According to r2SCAN, Sc4AgZn3 (space group R-3m) has a V/N of 19 Å³/atom. At the r2SCAN level, Nd3 O6 Tm1 (space group R-3, rhombohedral) shows a V/N of 16 Å³/atom. According to r2SCANh, Bi2 O11 Te4 (space group C2/c, monoclinic) has a V/N of 16 Å³/atom. Measurements on Bi2 O11 Te4 (P21/c) find a volume of 15.40 Å³/atom (diffraction). At the r2SCAN level, Hf2Si (dihafnium silicide) (space group I4/mcm, tetragonal) shows a V/N of 19 Å³/atom. At the r2SCAN+rVV10 level, MgIn2Te4 (magnesium indium telluride) (space group I-4, tetragonal) shows a V/N of 35 Å³/atom. At the r2SCAN0 level, X1-lanthanum oxyorthosilicate shows a V/N of 15 Å³/atom. At the r2SCAN+rVV10 level, Mg2CdZnS4 (space group Pmn21) shows a V/N of 22 Å³/atom. At the HSE06 level, Ag2 S2 Se1 Sn1 (space group Cc, monoclinic) shows a V/N of 26 Å³/atom. According to HSE06, CuBS2 (space group I-42d) has a V/N of 14 Å³/atom. At the r2SCAN level, Ge1 O6 Rb2 Te1 (space group Fm-3m, cubic) shows a V/N of 12 Å³/atom. At the r2SCAN+rVV10 level, Sn1 Te3 (space group P4/mmm, tetragonal) shows a V/N of 32 Å³/atom. At the r2SCAN level, Ga1 In1 Pd2 (space group P63/mmc, hexagonal) shows a V/N of 17 Å³/atom. According to r2SCAN+rVV10, SnO2 (space group Fdd2) has a V/N of 20 Å³/atom. Measurements on SnO2 (P42/mnm) find a volume of 11.92 Å³/atom (diffraction). At the HSE06+D3 level, C1 I1 N1 (space group R3m, rhombohedral) shows a V/N of 28 Å³/atom. According to HSE06, Cu3 Tb1 Te3 (space group R-3, rhombohedral) has a V/N of 24 Å³/atom. At the r2SCAN+rVV10 level, Ga2 Mg1 N4 Si1 (space group I-42m, tetragonal) shows a V/N of 11 Å³/atom. According to r2SCAN, Hf1 Pd6 Sn1 (space group P4/mmm, tetragonal) has a V/N of 16 Å³/atom. According to r2SCAN, Ge3 Ti2 Zn1 (space group Amm2, orthorhombic) has a V/N of 16 Å³/atom. At the r2SCAN level, Lu1 P4 Ru6 (space group P-6m2, hexagonal) shows a V/N of 14 Å³/atom. At the r2SCAN level, GaGeO3 (space group P-31m) shows a V/N of 13 Å³/atom. According to HSE06, orthorhombic beryllium silicon nitride has a V/N of 8 Å³/atom. In the lab, it shows a volume of 8.36 Å³/atom (diffraction). At the optB86b-vdW level, Al2CS (space group I-42d) shows a V/N of 15 Å³/atom. At the r2SCAN+rVV10 level, Ga2GeO5 (space group P-1) shows a V/N of 10 Å³/atom. According to r2SCAN, F4 La1 Li1 (space group I41/a, tetragonal) has a V/N of 14 Å³/atom. At the r2SCAN level, O18 Ti11 (space group P1, triclinic) shows a V/N of 11 Å³/atom. At the r2SCAN level, La5 Pt2 (space group C2/c, monoclinic) shows a V/N of 32 Å³/atom. According to r2SCAN, C3 Lu2 Mo2 (space group C2/m, monoclinic) has a V/N of 14 Å³/atom. At the HSE06 level, Ag1 Ga2 Li1 S4 (space group I-4, tetragonal) shows a V/N of 21 Å³/atom. At the HSE06 level, Cs2ThTe3 (space group C2/m) shows a V/N of 46 Å³/atom. According to r2SCAN+rVV10, Ga4 Sb2 Se1 Sn1 (space group I-42m, tetragonal) has a V/N of 28 Å³/atom. At the HSE06 level, YMoB4 (space group Pbam) shows a V/N of 10 Å³/atom. Experimentally, it has a volume of 10.51 Å³/atom (diffraction). According to r2SCAN, Ga3 N1 O3 (space group R-3m, rhombohedral) has a V/N of 10 Å³/atom.